DFT results

## ordered Mg0.5Zn0.5Te in R3m, No. 160
DFT-PBEsol results
volume: 30.6 A^3/atom

## Pb6O in P-31c, No. 163
TPSS results
volume: 27.0 A^3/atom

## ZrNbO4 in P4/mmm, No. 123
DFT-PBE results
volume: 10.8 A^3/atom

## zirconia in P42/nmc, No. 137, -1% [100] uniaxial strain
DFT-PBEsol results
volume: 11.1 A^3/atom
experiment: unstrained ZrO2 (P42/nmc): volume = 11.16 Å³/atom (diffraction)

## Mo4IrPt2Ag in Pmm2, No. 25
r2SCAN+rVV10 results
volume: 15.2 A^3/atom

## NbTiGa6 in C2/m, No. 12
DFT-PBEsol results
volume: 15.4 A^3/atom

## GST124 in I-4m2, No. 119
DFT-PBE results
volume: 32.2 A^3/atom

## HfZrN in Cmmm
DFT-PBEsol results
volume: 15.4 A^3/atom

## ordered Mg0.4Cd0.2Zn0.4O in R3m, No. 160, -1.5% [0001] uniaxial strain
DFT-r2SCAN results
volume: 12.6 A^3/atom

## AuGaAl in F-43m
SevenNet-l3i5 (machine-learned potential) results
volume: 19.2 A^3/atom

## rock-salt YAs in Fm-3m
DFT-PBE results
volume: 24.7 A^3/atom
experiment: volume = 24.21 Å³/atom (diffraction)

## ordered Ge0.8125Si0.1875 in Cm, No. 8
PET-OMAD-S (machine-learned potential) results
volume: 22.2 A^3/atom

## hcp ruthenium, under an applied pressure of 6 GPa
WC results
volume: 13.2 A^3/atom
experiment: Ru (P63/mmc) at ambient pressure: volume = 13.57 Å³/atom (diffraction)

## ordered Hg0.5Zn0.5Se0.25S0.25Te0.5 in Pmm2, No. 25
PW91 results
volume: 29.7 A^3/atom

## cubic SrTiO3 in Pm-3m, +1.5% biaxial strain in the (001) plane
DFT (LDA) results
volume: 11.8 A^3/atom
experiment: unstrained SrTiO3 (Pm-3m): volume = 11.85 Å³/atom (diffraction)

## ordered Mg1.5Cd1.5Sb2 in P-42m, No. 111, under an applied pressure of 3 GPa
PET-MAD-S 1.6 (machine-learned potential) results
volume: 28.0 A^3/atom

## Bh CoPt
EAM (force field) results
volume: 12.7 A^3/atom
experiment: CoPt (P4/mmm): volume = 13.34 Å³/atom (diffraction)

## SrPbHf2O6 in P4/mmm
DFT-PBEsol results
volume: 13.9 A^3/atom

## InGa3Al2As6 in P3m1, No. 156
PET-OMAD-S (machine-learned potential) results
volume: 23.7 A^3/atom

## SnBi2Te4 in Cmme, No. 67
DFT-PBE results
volume: 36.1 A^3/atom

## PtHgIn in P3m1, No. 156
DFT-r2SCAN results
volume: 22.2 A^3/atom

## calcite-type zinc carbonate, -3.6% [0001] uniaxial strain
PET-MAD-S 1.6 (machine-learned potential) results
volume: 9.2 A^3/atom
experiment: unstrained ZnCO3 (R-3c): volume = 9.39 Å³/atom (diffraction)

## ordered In0.5Al0.5P in P-4m2, No. 115
PW91 results
volume: 23.7 A^3/atom

## SnGe3SSe3 in Pm, +2.4% uniaxial strain along [010]
rev-vdW-DF2 results
volume: 24.0 A^3/atom

## AlGe2TaO6 in Fm-3m, No. 225
PET-OMat-S (machine-learned potential) results
volume: 11.6 A^3/atom

## Fe3Co3Ga2C in P4mm, No. 99
DFT-PBE results
volume: 11.2 A^3/atom

## NbSiC2 in R3m, No. 160
PET-OMAD-S (machine-learned potential) results
volume: 12.2 A^3/atom

## Cd3Mg3S5Se in Pmm2, No. 25
SevenNet-0 (machine-learned potential) results
volume: 20.0 A^3/atom

## BiP in R3m
rVV10 results
volume: 27.2 A^3/atom

## Ga2PAs in P3m1
GFN1-xTB (tight binding) results
volume: 23.2 A^3/atom

## Hg2SSe in P-4m2, +1% uniaxial strain along [001]
DFT-PBEsol results
volume: 27.3 A^3/atom

## TiV3O8 in Cmmm, No. 65
SevenNet-l3i5 (machine-learned potential) results
volume: 10.4 A^3/atom